First-principles data

According to GGA-PBEsol, Rh5Ni in #123 has a volume of 13.0 Å³ per atom.
At the GFN1-xTB (tight binding) level, InGaAl2P4 in #82 shows a volume of 22.7 Å³ per atom.
At the MACE-MPA-0 (machine-learned potential) level, LuHf3Pd4 in #8 shows a volume of 19.3 Å³ per atom.
At the OFR2 level, BaAg2SnO4 in #23 shows a volume of 16.3 Å³ per atom.
According to PET-MAD-S 1.6+D3(BJ) (machine-learned potential), HfRuI6 in #162 (-0.75% isotropic strain within the (0001) plane) has a volume of 34.3 Å³ per atom.
At the GGA-PBEsol level, ScCo2In in #65 shows a volume of 14.3 Å³ per atom.
At the r2SCAN+D3(BJ) level, Bi4Se4I3Br in Cm shows a volume of 35.2 Å³ per atom.
At the BEEF-vdW level, HSe in #2 shows a volume of 23.4 Å³ per atom.
At the GGA-PBEsol level, Sc5Co4Ni in #123 (under uniaxial strain of +2.4% in the [100] direction) shows a volume of 14.8 Å³ per atom.
According to GGA-PBEsol, Cu2ZnGeTe3S in #8 has a volume of 24.2 Å³ per atom.
At the r²SCAN level, CuScCl4 in #82 shows a volume of 26.8 Å³ per atom.
According to LDA+U, Na2TeF6 in #162 has a volume of 13.9 Å³ per atom.
According to mBEEF, BaSnN2 in #122 has a volume of 18.8 Å³ per atom.
At the GGA-PBEsol level, Ga3AlPAs3 in Pmm2 (-1.5% biaxial strain in the (001) plane) shows a volume of 21.7 Å³ per atom.
At the GGA-PBEsol level, CsKTiF6 in #149 shows a volume of 21.5 Å³ per atom.
According to PET-OMat-S (machine-learned potential), SrCaPb2TeSe2S in #6 has a volume of 30.4 Å³ per atom.
According to r²SCAN, AlInGa2As3Sb in #38 (+4.5% isotropic strain within the (001) plane) has a volume of 26.9 Å³ per atom.
At the optB88-vdW level, Al6P2AsSb3 in #156 (+3% isotropic strain within the (11-20) plane) shows a volume of 26.8 Å³ per atom.
At the DFT-LDA level, tetragonal scheelite bismuth vanadate shows a volume of 12.2 Å³ per atom. Experiment gives BiVO4 (Pbcn) a volume of 13.44 Å³/atom (diffraction).
According to GGA-PBEsol, Ba3TiSe5 in I4/mcm has a volume of 29.4 Å³ per atom.
According to PET-OMat-S (machine-learned potential), hexagonal palladium monotelluride has a volume of 22.0 Å³ per atom. In experiments on PdTe (P63/mmc), the volume is 21.17 Å³/atom (diffraction).
According to PBEsol+SOC, tungsten trioxide (WO3) in #221 (+1.2% isotropic strain within the (111) plane) has a volume of 13.8 Å³ per atom. Experiment gives unstrained WO3 (P21/c) a volume of 13.24 Å³/atom (diffraction).
According to r²SCAN, InVO2 in #166 has a volume of 13.0 Å³ per atom.
At the HSE level, TaRu3Ge2 in P4/mmm shows a volume of 14.1 Å³ per atom.
According to PET-OMAD-S (machine-learned potential), SnGe5Se5Te in #156 has a volume of 23.3 Å³ per atom.
At the WC level, TaAgAl in #107 shows a volume of 16.4 Å³ per atom.
At the GGA-PBEsol level, SrRhGe2Si in #107 shows a volume of 19.0 Å³ per atom.
At the r2SCAN+D3(BJ) level, elpasolite cesium sodium indium chloride shows a volume of 28.9 Å³ per atom.
According to SevenNet-0 (machine-learned potential), NbPdGe in P63/mmc has a volume of 15.9 Å³ per atom.
At the r²SCAN level, BaPdCdGa in #160 (under uniaxial strain of -1% in the [0001] direction) shows a volume of 26.4 Å³ per atom.
At the LAK level, VW in Pm-3m shows a volume of 14.8 Å³ per atom.
At the r²SCAN level, CaTlInBr4 in #8 shows a volume of 35.4 Å³ per atom.